Compound  Space group  System  Functional  Remark  Result  expt.
hexagonal ordered Sc₀.₆₂₅Al₀.₃₇₅N  P6̄m2, hexagonal  Vac_N[0] center (site 2 of 5), 48-atom cell, chemical potentials of the pure elements  r2SCAN  -  ΔE_f 4.48 eV  -
Al6O  R-3m  N substituting for O, 1 in 4  r2SCAN  -  a-axis lattice constant 7.408 Å; c 19.06 Å; mean dopant–neighbour distance over the 3 closest atoms 1.784 Å; relative variation of the volume per atom 0.498 %  -
monoclinic B₂NAs  Cm, monoclinic  (010) face, 7.0 Å thick film  PBE  -  valence band maximum below the vacuum level 4.87 eV  -
NaO₂ (sodium oxide)  -  (010)-oriented film, approx. thickness 8 Å, S instead of the outermost O  PBEsol  -  calculated energy gap 0.00 eV  -
HfGeO4  I-4m2  (100) surface, 3.8 Å film  PBE  doubtful: it includes the strain energy of another functional's geometry  γ_surf 0.78 J/m2  -
monoclinic ordered W₀.₅Mo₀.₅Te₀.₅S₀.₅Se  Pm, monoclinic  -  PET-OMAD-S+D3(BJ) (machine-learned potential)  -  formation energy from the elements -0.61 eV per atom  -
β-GaS  -  two-dimensional (2D) nanosheet, 4-layer slab  HSE06@PBE  -  calculated minimum vertical band gap 2.728 eV  bulk GaS (P63/mmc): smallest direct gap 3.05 eV
tetragonal Hf₂N₂O  I4/mmm, tetragonal  (101) face, 7.4 Å thick film  r2SCAN  -  valence band maximum below the vacuum level 5.21 eV  -
Cd2HgSeTe2  P3m1  -  PBEsol  doubtful  elastic constant C44 12.57 GPa; isotropic Poisson ratio (VRH) 0.362; longitudinal sound velocity v_l (polycrystalline) 3.080 km s⁻¹; transverse acoustic velocity v_T in polycrystalline form 1.431 km s⁻¹; Debye temperature (elastic) 150.5 K  -
hexagonal WN (tungsten nitride)  P6₃mc, hexagonal  -  LDA  -  volume per atom 11.4 Å^3/atom  WN (P-6m2): volume 10.23 Å³/atom (diffraction)
β-Sn  I41/amd  (100) surface, 14.8 Å film  PBE  doubtful: the k-mesh, or the interpolation on it, may be too coarse  density of electronic states g(E) within roughly 0.2 eV on either side of the Fermi level 0.579 states/eV per atom  -
rhombohedral ordered SnS₁.₅Se₀.₅  R3̄m, rhombohedral  -  PBEsol  -  bulk modulus K 40 GPa  -